At the PBE level, Li2TaNbO6 (R-3) shows a directional harmonic mean hole mass ⟨1/mh*⟩⁻¹ of 1.843 mₑ and a maximum zone-centre phonon frequency ω_max of the modelled cell of 867.3 cm-1.
At the LDA level, a free-standing 2D crystal of Sc2Ge2S5 (P-3m1) (layer number N = 1) shows a directional harmonic mean hole mass ⟨1/mh*⟩⁻¹ of 1.319 mₑ.
At the BLYP level, gamma-Ge3N4 (Fd-3m) (remark: doubtful) shows a directional harmonic mean hole mass ⟨1/mh*⟩⁻¹ of 0.815 mₑ.
According to PBEsol, Pb4SnTe4S (C2/m) (remark: doubtful: the gap is so narrow that the bands may be inverted) has a directional harmonic mean hole mass ⟨1/mh*⟩⁻¹ of 0.094 mₑ.
According to PBE, AlGaH6 (Imma) has a directional harmonic mean hole mass ⟨1/mh*⟩⁻¹ of 0.545 mₑ, a polycrystalline shear modulus in the Voigt-Reuss-Hill approximation of 29.95 GPa, a Young's modulus (Voigt–Reuss–Hill average) of 68.72 GPa, a maximum zone-centre phonon frequency ω_max of the modelled cell of 1822 cm-1 and an enthalpy of mixing ΔH_mix from the Fd-3m end members AlH3 and GaH3 of 12.47 meV atom⁻¹.
According to rev-vdW-DF2, Sn2Ge6S3Se5 (Pm) has a directional harmonic mean hole mass ⟨1/mh*⟩⁻¹ of 0.345 mₑ.
According to PBE, Ba2SrCaTi4O12 (I4/mmm) (remark: doubtful) has a directional harmonic mean hole mass ⟨1/mh*⟩⁻¹ of 1.162 mₑ.
According to PBEsol, GeSi2N4 (P2_1/m) has a directional harmonic mean hole mass ⟨1/mh*⟩⁻¹ of 1.110 mₑ.
At the PBE level, SnGe3Si2N8 (Pm) (remark: doubtful) shows a directional harmonic mean hole mass ⟨1/mh*⟩⁻¹ of 1.850 mₑ.
According to PBE+D3(BJ), a free-standing 2D crystal of WMoSe3Te (Pmn2_1) (2-layer slab) (remark: doubtful) has a directional harmonic mean hole mass ⟨1/mh*⟩⁻¹ of 0.612 mₑ.
At the rev-vdW-DF2 level, a free-standing 2D crystal of germanane (germanium monohydride) (P-3m1) (layer number N = 1) shows a directional harmonic mean hole mass ⟨1/mh*⟩⁻¹ of 0.092 mₑ.
According to PBE, InAlO3 (R3c) (remark: doubtful) has a directional harmonic mean hole mass ⟨1/mh*⟩⁻¹ of 2.648 mₑ.
At the PBE+D3(BJ) level, Bi2Sb6Se5STe6 (Pm) shows a directional harmonic mean hole mass ⟨1/mh*⟩⁻¹ of 0.154 mₑ and an enthalpy of mixing ΔH_mix from the R3m end members BiSb3Se3Te3 and BiSb3S3Te3 of 3.054 meV atom⁻¹.
According to LDA, K2PbO3 (Cmcm) (remark: doubtful) has a directional harmonic mean hole mass ⟨1/mh*⟩⁻¹ of 1.934 mₑ.
Experimentally, GaSe (P63mc) has a hole mass of 1.17 m_e (film, 3 layers, in the basal plane, room-temperature ARPES). According to GLLB-SC, 4H-gallium monoselenide has a directional harmonic mean hole mass ⟨1/mh*⟩⁻¹ of 0.324 mₑ.
According to LDA, K4BePAs (R3m) (remark: doubtful) has a directional harmonic mean hole mass ⟨1/mh*⟩⁻¹ of 2.504 mₑ.